Simulation summary

compound	symmetry	system	experimental value	functional	remark	result
KIF2	P6_3/mmc	-	-	vdW-DF3-opt1	-	m_h* (harmonic average over directions) 1.083 m₀
BaCa3BiTe2Br	Immm	-	-	HSE06	-	average volume per atom 36 Å^3/atom
Sn4S5O	Cm	-	-	rVV10	doubtful: the cell and its end members may not have kept one structure	Sn2O3–Sn2S3 mixing energy (C2/m endmembers as reference) 43.80 meV per atom
laitakarite (Bi4Se3)	-	-	-	rVV10	without LO-TO splitting	highest Γ-point phonon frequency 153 cm-1
Rh-Au compound Rh2Au3	I4/mmm	-	-	r2SCAN	-	min. optical phonon freq. at Γ (imag. as negative) 56.10 cm-1
Mg2Hg3Se3Te2	R3m	-	-	r2SCAN	-	min. optical phonon freq. at Γ (imag. as negative) 15.78 cm-1
Pd2PtTeS5	Cm	-	-	rVV10	-	calculated energy band gap 0.0 eV
Sc2O2Te	P-3m1	-	-	r2SCAN	-	min. optical phonon freq. at Γ (imag. as negative) 120.3 cm-1
LiO	P42/mnm	at 12 GPa	LiO (P63/mmc) at ambient pressure: highest zone-centre phonon = 790 cm⁻¹ (powder, Raman)	LDA	without LO-TO splitting	highest Γ-point phonon frequency 914 cm-1
GaAl3N2As2	P3m1	-	-	SCAN	-	average volume per atom 16 Å^3/atom
NbAsP	C2/m	+1.2% shear strain between [001] and [010]	-	N12	-	min. optical phonon freq. at Γ (imag. as negative) 146.8 cm-1
BaMg2PtSi (barium magnesium platinum silicide)	I4mm	-	-	PET-OMAD-S (machine-learned potential)	-	modulus of rigidity (Hill average) 25.33 GPa; E_VRH 66.08 GPa; elastic constant C11 91.24 GPa; elastic constant C12 28.00 GPa; elastic constant C13 44.73 GPa; elastic constant C33 92.31 GPa
Ti3Pt3Ge2C	I-4m2	-	-	HSEsol	-	calculated minimum direct energy gap 1.309 eV
AlGaP2O8	C2	-	-	vdW-DF	-	average volume per atom 14 Å^3/atom
Li2HgBr2I2	P1	-	-	PBEsol	-	min. optical phonon freq. at Γ (imag. as negative) 31.84 cm-1; direction-averaged optical dielectric constant 4.012; orientationally averaged refractive index in the long-wavelength limit 2.003
Hg3Al3S3I2Br	P31m	-	-	PBEsol	-	E_f -0.7 eV per atom
SbPO4	Cmcm	-	-	LDA	-	average volume per atom 13 Å^3/atom
AuHg2GaS4	I-42m	-	-	r2SCAN0+SOC	-	average volume per atom 23 Å^3/atom
Sc2ZrAgCu2Al3	Amm2	-	-	LDA	-	density of states N(E) averaged over approximately E_F ± 0.2 eV 0.694 states/eV per atom
P2Te2S	R-3m	-	-	vdW-DF2	-	average volume per atom 27 Å^3/atom
Sr2MgS3 (strontium magnesium sulfide)	P-3m1	-	-	PET-OMat-S (machine-learned potential)	-	modulus of rigidity (Hill average) 29.47 GPa; E_VRH 74.87 GPa; elastic constant C11 86.69 GPa; elastic constant C12 39.14 GPa; elastic constant C13 34.82 GPa; elastic constant C33 97.90 GPa
Zr-Co-Rh compound Zr2CoRh	P4/mmm	-	-	HSE06	-	min. optical phonon freq. at Γ (imag. as negative) 106.5 cm-1
Nb5Ge (niobium germanide)	P2/m	-	-	PET-MAD-S 1.6 (machine-learned potential)	-	average volume per atom 18 Å^3/atom
SnGeAs2Se2	Pnna	-	-	PET-OMat-S+D3(BJ) (machine-learned potential)	-	bulk modulus B_0 28 GPa
B2CSe	I-42d	-	-	SevenNet-l3i5 (machine-learned potential)	-	elastic constant C44 153.3 GPa; Voigt-Reuss-Hill Poisson ratio ν_VRH 0.293; speed of sound (longitudinal, polycrystalline) 9.159 km/s; v_t (polycrystal) 4.956 km/s; Debye temperature from elastic constants 761.1 K
Sr2Ca2Ru4Si3Ge	I4mm	-	-	TPSS	-	density of states N(E) averaged over approximately E_F ± 0.4 eV 0.434 states/eV per atom
ScGaCO	R-3m	-	-	r2SCAN	-	crystal density 4.962 g/cm³; average nearest-neighbor distance 2.048 Å; a-axis lattice constant 3.289 Å; length of lattice vector c 30.59 Å; average of the 4 shortest interatomic distances from the Ga site 2.011 Å
Ba2HfSe4	I4/mmm	+1.5% biaxial strain in the (001) plane	-	mBEEF	-	total energy per atom referenced to zero strain 4.172 meV per atom; mean in-plane normal stress in the tension-positive convention 1.464 GPa
Mo6Sn2O (molybdenum tin oxide)	Fm-3m	-	-	r2SCAN	-	density of states N(E) averaged over approximately E_F ± 0.2 eV 0.905 states/eV per atom
K4Pb2Bi3Sb	Cm	-	-	PBEsol	-	average volume per atom 42 Å^3/atom
LaCuZnGa2	I-4m2	-	-	MACE-MPA-0 (machine-learned potential)	-	bulk modulus B_0 70 GPa
Mg3CdB8	P6/mmm	-	-	PBEsol	-	v_t (polycrystal) 5.166 km/s; Debye temperature from elastic constants 795.7 K